First-principles data

Task: estimate the HISS result for the neutral V<sub>S</sub> defect (site 2 of 4) in Cu<sub>4</sub>MnSi<sub>2</sub>S<sub>7</sub> in No. 1 (28 atoms/cell).
Answer: computed largest E<sub>g</sub> near the Fermi energy 2.326 eV, computed electronic gap between occupied and empty levels 2.326 eV, net spin magnetic moment per cell 10 μB and maximum local spin moment 4.569 μB

Task: estimate the HISS result for zinc telluride.
Answer: computed largest E<sub>g</sub> near the Fermi energy 2.633 eV and computed electronic gap between occupied and empty levels 2.633 eV
In experiments on it, the band gap is 2.2 eV (approximate).

Q: What does HSE06 hybrid DFT give for the Ti<sub>Si</sub> defect in K2NiF4-type C2S (on 1 of 5 sublattice sites)?
A: The computed largest E<sub>g</sub> near the Fermi energy is 5.010 eV and the computed electronic gap between occupied and empty levels is 5.010 eV.

Task: estimate the DFT-LDA result for Sb substituting for Zn (site 2 of 2) in Zn2SiO4 in R-3 (1 in 12).
Answer: computed largest E<sub>g</sub> near the Fermi energy 2.378 eV and computed electronic gap between occupied and empty levels 0.099 eV
In experiments on undoped Zn2SiO4 (willemite, R-3), the band gap is 5.4 eV.

Q: What does DD-r²SCANH give for the K<sub>Sr</sub> defect (8-fold site) in beta-distrontium silicate (on 1 of 8 sublattice sites)?
A: The computed largest E<sub>g</sub> near the Fermi energy is 4.633 eV, the computed electronic gap between occupied and empty levels is 2.924 eV, the net spin magnetic moment per cell is 1 μB and the maximum local spin moment is 0.542 μB.

Task: estimate the DFT (PBEsol) result for Cs<sub>2</sub>GeF<sub>2</sub>Cl<sub>4</sub> in No. 139.
Answer: computed largest E<sub>g</sub> near the Fermi energy 3.027 eV and computed electronic gap between occupied and empty levels 3.027 eV

Task: estimate the DD-r²SCANH result for NiC<sub>2</sub>N<sub>2</sub>S<sub>2</sub> in No. 12.
Answer: computed largest E<sub>g</sub> near the Fermi energy 2.928 eV, computed electronic gap between occupied and empty levels 2.928 eV and maximum local spin moment 1.574 μB
Measurements on it find a band gap of 2.5 eV (powder, diffuse reflectance) and an ordered moment of 1.75 μB (for Ni, at 1.5 K, by neutron diffraction, on a powder).

Q: What does HSE06+D3(BJ) give for γ-indium(II) selenide in No. 160?
A: The computed largest E<sub>g</sub> near the Fermi energy is 1.216 eV and the computed electronic gap between occupied and empty levels is 1.216 eV.
When InSe (R3m) is measured, the band gap is 1.29 eV (γ).